Simulation summary

With r2SCAN50, we obtain for monoclinic C2H8MgN2O4Te2 (space group P21/c) (under 8 GPa pressure) a computed band gap of 5.66 eV.

With LDA+U, we obtain for trigonal CuCoRhF6 (space group P312) (spin spiral with a rotation angle of 120°) a computed band gap of 1.05 eV.

Calculations on cubic Hf3GaC (space group Pm-3m) with DFT-HSE06 yield a computed band gap of 0.00 eV.

With DFT-HSE06, we obtain for rhombohedral MnCr2SnSe6 (space group R3) a computed band gap of 0.60 eV.

Calculations on monoclinic Mg3LuTi2N3O3 (space group C2/m) with AM05 yield a computed band gap of 0.00 eV.

Calculations on tetragonal Nd2MnReSn2 (space group P-4m2) with BEEF-vdW yield a computed band gap of 0.00 eV.

Calculations on SrCaCoMoO6 (space group P42/m) with GAM yield a computed band gap of 0.00 eV.

With MVS, we obtain for cubic ordered Sn0.5Si2.5N4 (space group F-43m) a computed band gap of 4.20 eV.

Calculations on TaCoSe5 (space group Cmcm) with HSE03 yield a computed band gap of 0.00 eV.

With sX-LDA, we obtain for Ga6NP4As (space group P3m1) a computed band gap of 0.00 eV.

Calculations on tetragonal URuGa5 (space group P4/mmm) (shear strain of +3.6% between the [110] and [001] directions) with DFT-HSE06 (remark: not the ground state) yield a computed band gap of 0.00 eV.

With DFT-HSE06, we obtain for monoclinic HfO2 (space group P21/c) a computed band gap of 5.70 eV. Measurements on it find a band gap of 5.7 eV (monoclinic).

Calculations on tetragonal CsPbBr3 (under uniaxial strain of -3% in the [001] direction) with B3LYP yield a computed band gap of 3.17 eV.

With sX-LDA, we obtain for CuAgAl2Te4 (space group P1) a computed band gap of 0.49 eV.

With PBEsol+U+SOC, we obtain for orthorhombic ScRu2BP (space group Cmcm) (with the lattice vectors of YRu2BP) a computed band gap of 0.00 eV.

Calculations on rhombohedral CrB2 (space group R-3m) (biaxially strained by +1.2% in the (10-10) plane) with DFT-r2SCAN yield a computed band gap of 0.00 eV. Experiment gives unstrained CrB2 (P6/mmm) a band gap of 0 eV (a metal, no gap).

With DFT-HSE06, we obtain for orthorhombic TiCoPtAl (space group Pmma) a computed band gap of 0.00 eV.

Calculations on Gd2BiO2 (space group I4/mmm) (-1% biaxial strain in the (001) plane) with DFT-PBEsol yield a computed band gap of 0.00 eV.

With DFT (LDA), we obtain for monoclinic ordered InCuHfSe2.5S0.5 (space group Pm) a computed band gap of 0.34 eV.

With optB88-vdW, we obtain for monoclinic ordered HfSi1.25Ge0.75 (space group Cm) a computed band gap of 0.00 eV.

With TPSS, we obtain for orthorhombic TaV2C2 (space group Cmc21) a computed band gap of 0.00 eV.

With DFT-HSE06, we obtain for cubic NaBaTiBiO6 (space group F-43m) (biaxially strained by +0.5% in the (001) plane) (remark: doubtful: two programs disagree under PBEsol) a computed band gap of 2.26 eV.

With r2SCAN+D3(BJ), we obtain for orthorhombic Cu2SnTe3 (space group Imm2) (under 3 GPa pressure) a computed band gap of 0.00 eV.

Calculations on rhombohedral Mn5CoNi (space group R3m) (biaxially strained by -2% in the (0001) plane) with DFT-HSE06 yield a computed band gap of 0.00 eV.

With DFT (LDA), we obtain for C48H20I4 (space group P-1) a computed band gap of 2.07 eV.

Calculations on monoclinic Ru2CuAl6 (space group C2/m) (C2/m site ordering) with DFT-HSE06 yield a computed band gap of 0.00 eV.

With DFT-HSE06, we obtain for orthorhombic WNi3 (space group Pmmn) a computed band gap of 0.00 eV.

Calculations on monoclinic WAg2Ni2 (space group C2/m) (biaxially strained by -1% in the (001) plane) with PBEsol+DMFT yield a computed band gap of 0.00 eV.

Calculations on tetragonal ordered Si0.5Ge0.5O2 (space group I-4) (shear strain of +3.6% between the [100] and [001] directions) with DFT-HSE06 yield a computed band gap of 6.80 eV.

Calculations on monoclinic SbTeSe4 (space group C2/c) ((001)-plane biaxial strain: +1.5%, cell clamped out of plane) with rev-vdW-DF2 yield a computed band gap of 0.00 eV.

Calculations on tetragonal Ti2Zr2O (space group P4/mmm) with PBEsol+DMFT yield a computed band gap of 0.00 eV.

With rVV10, we obtain for tetragonal PbO a computed band gap of 1.53 eV. Experiment gives it a band gap of 1.92 eV (α-PbO litharge, tetragonal).